DFT results

1T-VSe2
functional: rVV10, Reuss's bound, as under hydrostatic pressure
K0: 36 GPa
measured: bulk modulus = 46.5 GPa (1T trigonal, 300 K, high-pressure powder x-ray diffraction)

orthorhombic SiP in Cmc2_1
functional: r2SCAN+D3
formation enthalpy: -0.17 eV atom⁻¹
measured: formation enthalpy = -61.9 kJ/mol (298 K)

Ca2Fe2O5 in Pnma
functional: LAK
computed band gap Eg: 1.77 eV

BaGa2Si2O8 in C2/c
functional: HSEsol
low-frequency dielectric constant: 7.9
measured: BaGa2Si2O8 (phase not stated): static permittivity = 7.6 (ceramic, at microwave frequency)

half-Heusler BiPdGd
functional: B3LYP
cell parameter a: 6.829 Å
measured: a = 6.691 Å (300 K, powder X-ray diffraction)

α-CsCl
functional: DFT-LDA
K0: 25 GPa
measured: bulk modulus = 18.2 GPa (295 K, average of room-temperature measurements in Landolt-Börnstein)

TeCl4 in C2/c
functional: HSE06+D3
computed smallest valence-to-conduction band separation at the same k-point: 3.95 eV

ilmenite-type TiMgO3
functional: B3LYP
cell parameter a: 5.074 Å
cell length c: 13.994 Å
measured: a = 5.054, c = 13.898 Å (ilmenite, ceramic, hexagonal setting, X-ray diffraction)

γ'-MoC
functional: optB86b-vdW
K0: 344 GPa

hexagonal CrH
functional: r2SCAN0
formation enthalpy: -0.02 eV atom⁻¹
measured: formation enthalpy = -6 kJ/mol, or -0.031 eV/atom (298 to 423 K)

Al2Mn3Si3O12 in Ia-3d
functional: vdW-DF2
site-resolved spin magnetic moment of Mn: 4.27 Bohr magnetons

Fe5Y3O12 in Ia-3d
functional: DFT (PBE)
elastic tensor component C33: 232 GPa
elastic tensor component C44: 66.2 GPa
elastic tensor component C66: 66.2 GPa
measured: C44 = 76.4 GPa (garnet, single crystal, 298 K, adiabatic)

gaspéite (NiCO3)
functional: DFT (r2SCAN)
cohesive energy E_coh: 5.57 eV atom⁻¹

spinel Cr2ZnS4
functional: DFT (PBE)
elastic tensor component C33: 132 GPa
elastic tensor component C44: 45.0 GPa
elastic tensor component C66: 45.0 GPa

Ca4PrO10B3 in Cm
functional: r2SCAN+D3
formation enthalpy: -3.23 eV atom⁻¹

WNa3O4Cl in P4/nmm
functional: DFT (PBEsol)
formation enthalpy: -2.10 eV atom⁻¹

zircon-type CrYO4
functional: DFT (PBE)
cell volume per atom: 13.4 Å³/atom
measured: volume = 13.17 Å³/atom (diffraction)

rock-salt UO
functional: hybrid DFT (HSE06)
cell parameter a: 4.884 Å
measured: a = 4.92 Å (NaCl type, 298 K)

Co4Nb2O9 in P-3c1
functional: DFT-LDA
formation enthalpy: -1.85 eV atom⁻¹

rock-salt KBr in Fm-3m
functional: LAK
cell parameter a: 6.546 Å
measured: a = 6.59 Å (298 K)

monoclinic Cu2GeS3 in Cc
functional: DFT (r2SCAN)
formation enthalpy: -0.41 eV atom⁻¹
measured: formation enthalpy = -213.7 kJ/mol, or -0.3691 eV/atom (298 K, EMF with Cu4RbCl3I2 solid electrolyte)

MnB4 in P2_1/c
functional: r2SCANh
formation enthalpy: -0.11 eV atom⁻¹

EuCdGeSe4 in Ama2
functional: B3LYP
cell parameter a: 11.137 Å
cell parameter along the b axis: 11.029 Å
cell length c: 6.834 Å
measured: a = 10.752, b = 10.627, c = 6.674 Å (293 K, X-ray diffraction, on the paper's own axes)

Fe5Tb3O12 in Ia-3d
functional: BEEF-vdW
remark: 4f levels left out
computed smallest valence-to-conduction band separation at the same k-point: 0.94 eV